First-principles data

ZnO (space group F-43m) (external pressure of 3 GPa) was studied in CHGNet 0.3.0 (machine-learned potential), where its average volume per atom equals 12.1 Å^3/atom. In experiments on ZnO (P63mc) at ambient pressure, the volume is 11.90 Å³/atom (293 K, diffraction).
Within PBE, NaNSiO (space group R3m) (remark: doubtful: the gap is so narrow that the bands may be crossed or inverted) is found to have a calculated lowest direct band-gap energy E_dir of 0.117 eV.
Within PET-OMat-S (machine-learned potential), TiTaW2 (space group Cmm2) is found to have an average volume per atom of 16.8 Å^3/atom.
Li2CN2 (space group I4/mmm) (+2% uniaxial strain parallel to [001]) was studied in r2SCAN, where its hole eff. mass (directional harmonic avg.) equals 1.135 mₑ, its elastic strain energy equals 1.831 meV per atom and its uniaxial stress (+ tensile, − compressive) equals 2.109 GPa.
TaTiMoP3 (space group P3m1) was studied in PET-OMat-S (machine-learned potential), where its bulk modulus equals 173 GPa.
Within MS2, HfGeO4 (space group Cmmm) is found to have an average volume per atom of 11.0 Å^3/atom. In experiments on HfGeO4 (I41/a), the volume is 10.34 Å³/atom (diffraction).
wurtzite BP was studied in GFN1-xTB (tight binding), where its average volume per atom equals 12.0 Å^3/atom. As measured, BP (F-43m) has a volume of 11.77 Å³/atom (diffraction).
Within MACE-MPA-0 (machine-learned potential), LiZnGe (space group P63mc) is found to have a minimum optical phonon frequency ω_min at the Γ point (imaginary modes negative) of 59.35 1/cm.
W2MoC3 (space group P-6m2) was studied in PBE, where its average volume per atom equals 10.5 Å^3/atom.
Within LDA, SrAl2 (space group Fd-3m) (at the lattice parameters of SrRh2) is found to have a calculated bandgap energy of 0.00 eV.
Within LDA (VWN), Y3AgIr2 (space group P-3m1) is found to have an electronic density of states near the Fermi level (within about 0.4 eV) of 0.464 states/eV per atom.
Ga2AlAs3 (space group I-4m2) (+2.25% uniaxial strain along [100], other dimensions held) was studied in PBE, where its electron effective mass equals 0.05 mₑ.